MACE-MPA-0 (machine-learned potential) run on In4Al3As4P3 (R3m), at 6 GPa finished: V/N = 24 Å3/atom
SevenNet-l3i5 (machine-learned potential) run on K₆AsBi (P6̄m2), -1% biaxial strain in the (10-10) plane finished: V/N = 42 Å3/atom
SevenNet-l3i5+D3(BJ) (machine-learned potential) run on CCl₃F₃Si (C2/m) finished: V/N = 21 Å3/atom; vs experiment: volume 21.24 Å³/atom (diffraction)
r2SCAN run on VGe₂ (I4/mmm) finished: V/N = 14 Å3/atom